Computed values

DFT-r2SCAN run on Mg2Hg3SeTe4 (Immm) finished: electronic density of states near the Fermi level (within about 0.2 eV) = 0.333 states/eV per atom
mBEEF run on LaLuTa2N4O2 (Fmm2) finished: strong optical absorption onset E_onset at 10 μm⁻¹ = 1.968 eV, 589 nm reflectivity = 32.69 %, refractive index at a wavelength of 589 nm = 3.568, optical extinction coefficient at a wavelength of 589 nm = 0.581, refractive index at a wavelength of 193 nm = 2.184, optical extinction coefficient at a wavelength of 193 nm = 1.233
MACE-MPA-0 (machine-learned potential) run on CdSr2RhO5 (Immm), -1.5% biaxial strain in the (001) plane finished: ΔE vs. the undeformed cell = 4.076 meV per atom, average in-plane stress (tensile positive) = -3.073 GPa
DFT (LDA) run on C15 CaIr2 finished: atomic volume = 17.0 A^3/atom
HSE06+D3(BJ) run on C10H2Cl2O2S2 (P21/c) finished: calculated lowest direct band-gap energy E_dir = 1.534 eV
r2SCAN+D3(BJ) run on C4H5N3O5 (P-1), -1.2% (001) biaxial strain finished: atomic volume = 9.3 A^3/atom; vs lab value: unstrained C4H5N3O5 (P-1): volume 9.84 Å³/atom (170 K, diffraction)
DFT (LDA) run on In2ZrC (P63/mmc) finished: atomic volume = 17.8 A^3/atom
DFT-HSE06 run on ScTiTaO6 (P-31c) finished: calculated energy band gap = 4.66 eV
DFT-HSE06 run on Ca3SiO (Pnma), +0.5% biaxial strain in the (010) plane finished: calculated lowest direct band-gap energy E_dir = 0.631 eV, ΔE vs. the undeformed cell = 0.078 meV per atom, average in-plane stress (tensile positive) = 0.739 GPa; vs lab value: unstrained Ca3SiO (Pnma): band gap 0.87 eV (powder, diffuse reflectance)
DFT-HSE06 run on NaAgGaAlO4 (I-4), I-4-type order, 33% pairs of dissimilar atoms finished: calculated energy band gap = 2.69 eV
PBE0 run on V3PO7 (R3m), parallel spins (remark: doubtful: the k-points may have missed a band edge, or a crossing of bands) finished: calculated energy band gap = 3.70 eV
HSE06+D3(BJ) run on C5H11NO2 (P21/c), 6 GPa finished: calculated lowest direct band-gap energy E_dir = 7.456 eV
HSE06+BSE run on CO2-III (Cmce) finished: binding energy of the first direct exciton = 4.877 eV, index of refraction n at a wavelength of 589 nm accounting for electron-hole attraction = 1.493; vs lab value: CO2 (solid, Pa-3): refractive index 1.41 (at 589 nm)
PET-OMat-S (machine-learned potential) run on YbScRh2Te2 (P-4m2) finished: E_form = -1.06 eV/atom
DSH run on C8H7BrO2 (P-1), 6 GPa finished: calculated energy band gap = 4.03 eV
rev-vdW-DF2 run on MnGeSe4 (P2/m), ↑↓↑↓ spin stacking of (100) planes finished: atomic volume = 21.6 A^3/atom